DFT results

With hybrid DFT (HSE06), we obtain for tetragonal Sr2Ca2As2S in I4/mmm a calculated minimum vertical band gap of 1.446 eV.

With HISS, we obtain for Mg3ZnTe4 in P-43m (+4.5% biaxial strain in the (111) plane) a calculated minimum vertical band gap of 2.599 eV.

With DD-RSH-CAM+SOC, we obtain for tetragonal Ca2GaNbO6 in I4/m a calculated minimum vertical band gap of 6.636 eV.

With r2SCAN0, we obtain for monoclinic MgCu2SnTe3Se in Cm a calculated minimum vertical band gap of 1.851 eV.

Calculations on tetragonal Al2BAs3 in I-4m2 (+1.5% biaxial strain in the (001) plane) with hybrid DFT (HSE06) yield a calculated minimum vertical band gap of 1.556 eV.

Calculations on monoclinic HfPtS2Se2 in C2/m with HISS yield a calculated minimum vertical band gap of 1.708 eV.

With DFT (PBEsol), we obtain for monoclinic GaAl3As3Sb in Cm a calculated minimum vertical band gap of 1.015 eV.

With hybrid DFT (HSE06), we obtain for orthorhombic Sr3GeO in Imma (on the lattice of Ba3GeO) a calculated minimum vertical band gap of 0.470 eV.

With r2SCANh+SOC, we obtain for GaSbO4 in F-43m a calculated minimum vertical band gap of 3.739 eV.

Calculations on monoclinic Ag2CdGeTe2Se2 in C2 (+1.5% biaxial strain in the (100) plane, other dimensions held) with DFT (PBEsol) (remark: doubtful: the gap is so narrow that the bands may be crossed or inverted) yield a calculated minimum vertical band gap of 0.026 eV.

Calculations on H2AlI5 in P1 with r2SCAN+D4 yield a calculated minimum vertical band gap of 3.856 eV.

Calculations on trigonal HfSnSSe3 in P3m1 (at 1.5 GPa) with DFT (r2SCAN) yield a calculated minimum vertical band gap of 1.317 eV.

With r2SCAN+rVV10, we obtain for orthorhombic SiO2 in Ibam (at 6 GPa) (remark: doubtful: it relaxed to a cell whose proportions differ from the given one's by over 8%) a calculated minimum vertical band gap of 6.213 eV. Experimentally, SiO2 (P42/mnm) at ambient pressure has an optical gap of 8.75 eV (single crystal, 290 K, optical absorption threshold).

Calculations on rhombohedral KNbO3 in R3m with DFT (PBEsol) yield a calculated minimum vertical band gap of 2.997 eV.

With DFT (r2SCAN), we obtain for orthorhombic ZrHfGe2O8 in Immm (at 5 GPa) a calculated minimum vertical band gap of 2.213 eV.

Calculations on orthorhombic NaS in Cmce with hybrid DFT (HSE06) yield a calculated minimum vertical band gap of 2.992 eV.